iron(III) fluoride (FeF3) in Pm-3m, up-up-down-down magnetic structure
functional: OFR2
largest spin moment on one atom: 4.199 μB
energy relative to the parallel start: -63.49 meV per Fe atom
experimental value: FeF3 (Fd-3m): ordered moment 3.32 μB (for Fe, by neutron scattering)

Cd3S2Te in Immm
functional: r2SCAN
volume: 23 Å³ per atom

C12H9NOS2 in P21/c, under 2 GPa
functional: r2SCAN
hole mass (harmonic mean over directions): 1.460 m_e

Na4K2I5Cl in C2/m, +2.4% shear strain between [010] and [001]
functional: HSE06
hole mass (harmonic mean over directions): 0.987 m_e
energy relative to the unstrained cell: 0.424 meV/atom
shear stress: 0.160 GPa

μ-Nb7Co6, uniaxially strained by +1.5% along [11-20]
functional: PBEsol
calculated band gap: 0.0 eV

BaW2O4 in I41/amd
functional: BLYP
remark: doubtful: it includes the strain energy of another functional's geometry
formation energy: -1.6 eV per atom

Ta2SnS6 in P1, P1-ordered
functional: SG4
remark: doubtful: it includes the strain energy of another functional's geometry
formation energy: -0.7 eV per atom

sodium trichloride (NaCl3) in R-3m
functional: MS1
mean electron effective mass: 0.76 electron masses

ordered Zr0.75Ti0.25Se2 in Imm2
functional: PBEsol
volume: 25 Å³ per atom

In2ZnSiO4 in C2/m, +4.5% biaxial strain in (001), no Poisson relaxation
functional: PET-MAD-S 1.6 (machine-learned potential)
energy relative to the unstrained cell: 52.74 meV/atom
mean in-plane stress, positive in tension: 13.66 GPa

Pb2HgS2Te in I-4m2
functional: AK13
mean electron effective mass: 1.44 electron masses

Rb2SnH5F in I4mm
functional: AM05
elastic constant C33: 19.95 GPa
elastic constant C44: 6.16 GPa
Poisson's ratio (Hill average): 0.294
longitudinal speed of sound in a polycrystal: 2.655 km/s
transverse speed of sound in a polycrystal: 1.435 km/s
elastic Debye temperature: 182.0 K